Na2BaGeO4 (space group I-42m); Boltzmann equation in the hybrid HSE06; off-diagonal fraction κOD/κL at 300 K from phonon Boltzmann transport at the HSE06 level: 17.51 %; max/min LTC anisotropy at 300 K (DFT-HSE06 + BTE): 1.43; smallest principal value of the HSE06 BTE lattice thermal conductivity tensor at 300 K: 1.58 W m-1 K-1; average phonon linewidth as a percentage of frequency at 300 K from a BTE calculation at the HSE06 level: 4.64 %; orientation-averaged phonon thermal conductivity at 300 K calculated with the HSE06 hybrid functional: 2.04 W m-1 K-1
GaCu2La2 (space group #71); DFT (r2SCAN); ρ: 7.18 g/cc; E_compound − E_competing phases: 48 meV/atom; cohesive energy: 4.04 eV/atom; total density of states (TDOS) at EF: 0.95 per eV per atom
SnBi2Se4(0001) surface (space group #166); r2SCAN+rVV10; E_surf: 0.1 J/m2
Pd3NiSi4 (space group #11); DFT (r2SCAN); electrical resistivity at 300 K: 17 μΩ·cm
Ni3Cu5 (space group Cmmm); DFT (r2SCAN); formation enthalpy: 0.1 eV/atom
FeMg3O4 (space group #12); r2SCAN+U; bulk modulus: 168 GPa [lab value: FeMg3O4 (alloy, Fm-3m): bulk modulus = 162 GPa (X-ray diffraction in a diamond anvil cell at 300 K)]
AlCo6Sc12(301) surface (space group #204); DFT (r2SCAN); E_surf: 1.6 J/m2
WThB4 (space group #65); DFT (r2SCAN); formation enthalpy: -0.6 eV/atom
α-NaFeO2-type HfSrN2; rev-vdW-DF2; total magnetic moment per atom: 0.0 μB per atom
V13Re2 (space group P-1), (320) surface; DFT (r2SCAN); WF: 3.8 eV
In2Ba4Te2S5 (space group #127); HSEsol; computed smallest valence-to-conduction band separation at the same k-point: 2.94 eV; computed band gap with SOC: 2.74 eV; ρ: 5.25 g/cc; E_compound − E_competing phases: -17 meV/atom
Zr2O (space group #164); DFT (r2SCAN); computed Eg: 0.0 eV